Simulation summary

Within DFT (PBEsol), Cd₃HgS₂SeTe [Amm2, no. 38] is found to have an average volume per atom of 28.0 A^3/atom.

When Tl2HgSnTe4 (I-42m) is measured, the volume is 31.54 Å³/atom (175 K, diffraction). Within DFT (LDA), Tl2HgSnTe4 [I-42m] is found to have an average volume per atom of 29.6 A^3/atom.

Zr₂Ir₂GaAl [Amm2, no. 38] was studied in DFT (r2SCAN), where its average volume per atom equals 17.1 A^3/atom.

Within EAM (force field), Ag₃Pt₂Cu₃ [C2/m, no. 12] is found to have an average volume per atom of 14.3 A^3/atom.

SrCu₂Se₂ [P-3m1, no. 164] was studied in DFT (r2SCAN), where its average volume per atom equals 21.0 A^3/atom.

Experimentally, HCoO2 (P63/mmc) has a volume of 7.77 Å³/atom (diffraction). Within r2SCAN+rVV10, HCoO₂ [R-3m, no. 166] is found to have an average volume per atom of 7.5 A^3/atom.

Ti₃SnC [Pm-3m, no. 221] was studied in r2SCAN-L, where its average volume per atom equals 15.2 A^3/atom.

Within PET-OMat-S (machine-learned potential), Pd₂CoNiSn₈ [I4/mmm, no. 139] is found to have an average volume per atom of 22.0 A^3/atom.

Within DFT (PBEsol), Bi₂Sb₂Te₃ [R-3m, no. 166] is found to have an average volume per atom of 32.3 A^3/atom.

WNb₆ [C2/m, no. 12] was studied in DFT (PBEsol), where its average volume per atom equals 17.1 A^3/atom.

Within PET-OMat-S (machine-learned potential), Hf₄GeSi [I422, no. 97] is found to have an average volume per atom of 19.1 A^3/atom.

Within DFT (r2SCAN), ZnHg₂BiI₃ [Pm, no. 6] is found to have an average volume per atom of 40.9 A^3/atom.